Computed values

At the HSE06@PBE level, ordered In$_{0.375}$Ga$_{0.625}$N (space group Pm, No. 6) ((001) in-plane biaxial strain of +0.5%) shows a calculated direct gap E$_{g}$,dir of 1.871 eV.

At the DFT (PBEsol) level, Au3PdCu4Sn4 (space group Amm2) (-0.75% uniaxial strain along [100]) shows a mean atomic volume of 17 A^3/atom.

At the DFT-LDA level, GaRbO$_{2}$ (space group Fd$\bar{3}$m, No. 227) ((001) plane strained biaxially by +2%, remaining dimensions unchanged) shows a m$_{e}$* of 0.29 mₑ.

At the DFT (PBE) level, InTaScC (space group P6$_{3}$mc, No. 186) ((0001) in-plane biaxial strain of +0.8%) shows an electronic DOS in a window of about ±0.2 eV centered on the Fermi energy of 0.273 states/eV per atom.

According to HSE06@PBE, RuLa$_{2}$LiO$_{6}$ (space group P2$_{1}$/c, No. 14) ((010) in-plane biaxial strain of -1.5%) has a highest spin magnetic moment among all atomic sites of 1.911 μ_B. Measurements on unstrained RuLa2LiO6 (P21/c) find an ordered moment of 2.2 μB (powder, for Ru, neutron diffraction).

According to PET-OMat-S (machine-learned potential), AuNiMn$_{2}$Sb$_{2}$ (space group R3m, No. 160) has a G$_{Hill}$ of 28.65 GPa, a polycrystalline Young's modulus (Hill) of 77.59 GPa, an elastic stiffness constant C$_{11}$ of 125.1 GPa, an elastic stiffness constant C$_{12}$ of 69.07 GPa, an elastic stiffness constant C$_{13}$ of 67.17 GPa and an elastic stiffness constant C$_{33}$ of 141.8 GPa.

At the DFT (PBE) level, GaCaN (space group P4/nmm, No. 129) ((001) in-plane biaxial strain of -0.8%) shows a calculated VBM–CBM gap of 0.0 eV.

According to r2SCAN+D3(BJ), W$_{3}$NbS$_{8}$ (space group Imm2, No. 44) ((010) in-plane biaxial strain of -3%) has a maximum first-shell bond length around sulfur of 2.430 Å and an out-of-plane strain ε$_{⊥}$ for the (010) orientation of 0.987 %.

At the PET-OMAD-S (machine-learned potential) level, ZnCdSeTe (space group P3m1, No. 156) shows a mean atomic volume of 28 A^3/atom.

According to DFT-LDA, Si$_{3}$V$_{2}$CN$_{4}$ (space group R$\bar{3}$m, No. 166) has a ΔH$_{f}$ of -0.6 eV atom⁻¹.

At the WC level, ordered W$_{0.4}$Mo$_{0.6}$N (space group P$\bar{6}$m2, No. 187) shows an electronic DOS in a window of about ±0.2 eV centered on the Fermi energy of 0.567 states/eV per atom.

At the PBE+U level, V7HgO12 (space group C2/m) shows a highest spin magnetic moment among all atomic sites of 1.930 μ_B.

According to r2SCAN meta-GGA, Hf3Si3N8 (space group Pm) (remark: doubtful) has a directionally averaged hole effective mass (harmonic mean) of 1.598 mₑ.

At the r2SCAN+D4 level, CsCaH3 (space group Pm-3m) (+2% biaxial strain in the (111) plane) shows a m$_{e}$* of 0.48 mₑ.

At the GFN1-xTB (tight binding) level, AlGa$_{2}$PAs$_{2}$ (space group I$\bar{4}$m2, No. 119) ((100) in-plane biaxial strain of -1.2%) shows a mean atomic volume of 22 A^3/atom.

According to MACE-MPA-0 (machine-learned potential), Pt$_{3}$Mn$_{3}$SbP$_{2}$ (space group P$\bar{6}$, No. 174) has a lowest zone-center optical phonon frequency (negative if imaginary) of 39.09 cm⁻¹.

According to DFT-LDA, ScGe$_{2}$SbS$_{5}$ (space group P3m1, No. 156) has a mean atomic volume of 20 A^3/atom.

According to PBE+D3(BJ), ordered AlP$_{0.8}$As$_{0.2}$ (space group Imm2, No. 44) (-1% axial strain in the [100] direction) has a calculated VBM–CBM gap of 1.3 eV.

According to PBE+D3(BJ), AuLiClI (space group Pmm2, No. 25) has a mean atomic volume of 26 A^3/atom.

According to DFT (PBE), FeMnAsCl (space group P3m1, No. 156) (at p = 4 GPa) (remark: doubtful) has an electronic DOS in a window of about ±0.2 eV centered on the Fermi energy of 0.412 states/eV per atom and a spin polarization near E$_{F}$ of 42.70 %.

According to revPBE, HfGeO$_{4}$ (space group P2$_{1}$/c, No. 14) has a directionally averaged hole effective mass (harmonic mean) of 1.910 mₑ.

According to SevenNet-l3i5 (machine-learned potential), Ga$_{6}$SbAs$_{5}$ (space group P3m1, No. 156) ((11$\bar{2}$0) in-plane biaxial strain of +3%) has a mean atomic volume of 26 A^3/atom.

At the DFT (PBEsol) level, CrMnB8 (space group C2/m) shows a ΔH$_{f}$ of -0.3 eV atom⁻¹.

At the DFT (PBEsol) level, double perovskite FeCrLa$_{2}$O$_{6}$ (space group R$\bar{3}$, No. 148) shows a magnetic moment per atom of 0.2 Bohr magnetons per atom.